Simulation summary

- K2AuP (Cmcm): r2SCAN meta-GGA volume 27.9 Å³ per atom [lab value: volume 27.90 Å³/atom (diffraction)]
- ZrB12 (zirconium dodecaboride) (Fm-3m): r2SCAN meta-GGA volume 7.8 Å³ per atom [lab value: volume 7.82 Å³/atom (293 K, diffraction)]
- Sr3GaN3 (P63/m): HSE06 hybrid DFT volume 19.1 Å³ per atom [lab value: volume 19.25 Å³/atom (235 K, diffraction)]
- Cu2HgSnSe2S2 (C2): optB86b-vdW volume 23.2 Å³ per atom
- MgCd3Se4 (P-43m): r²SCAN+rVV10 volume 27.8 Å³ per atom
- Hf2PSe2 (R-3m): r2SCAN meta-GGA volume 22.6 Å³ per atom
- NbPt2 (Immm): r2SCAN meta-GGA volume 15.8 Å³ per atom [lab value: volume 15.60 Å³/atom (diffraction)]
- wolframite-type nickel(II) tungstate: HSE06 hybrid DFT volume 10.7 Å³ per atom [lab value: volume 10.65 Å³/atom (diffraction)]
- Sc12MgNi6 (Im-3): r2SCAN meta-GGA volume 19.6 Å³ per atom
- Nd3Cu4Sn2Ge2 (Immm): r2SCAN meta-GGA volume 20.2 Å³ per atom
- Tm3B5O12 (Pmna): r2SCAN meta-GGA volume 9.0 Å³ per atom
- CaLa2Sb2 (P4/mbm): r²SCAN+rVV10 volume 32.2 Å³ per atom